Simulation summary

With HSE06+D3, we obtain for Bi3SbSe2Te4 (Pm) a cell parameter a of 7.390 Å, a b of 4.261 Å, a unit cell dimension c of 10.48 Å, a mass per unit volume of 7.333 g/cm3, a mean nearest-neighbour distance of 2.993 Å and a conventional unit-cell parameter β of 103.6 degrees.

With DFT (PBEsol), we obtain for Ba2CuPd3Zn4 (C222) a mean atomic volume of 20.1 Å3/atom.

Calculations on Na2ZnBr4 (Cmmm) with HSEsol yield a calculated VBM–CBM gap of 4.37 eV.

With r2SCAN meta-GGA, we obtain for Fr4NaAg3S4 (C2/m) (under 1 GPa pressure) a harmonic mean of the directional hole effective masses of 1.160 m₀.

Calculations on delafossite AgAlO2 (R-3m) (-1.5% uniaxial strain along [11-20]) with DFT (PBEsol) yield a mean atomic volume of 10.8 Å3/atom. Experiment gives unstrained AgAlO2 (P63/mmc) a volume of 11.09 Å³/atom (diffraction).

With DFT (PBEsol), we obtain for Hf3RhCo2Al3 (P-62m) a near-Fermi-level density of states (DOS, window half-width ≈ 0.2 eV) of 0.628 states/eV per atom.

Calculations on NbAg2 (Immm) (in the NbPt2 lattice) with HSE06 hybrid DFT yield a calculated VBM–CBM gap of 0.00 eV.

Calculations on rhombohedral perovskite BiAlO3 (biaxially strained by -1% in the (10-10) plane) with r2SCAN meta-GGA yield a mean atomic volume of 10.9 Å3/atom.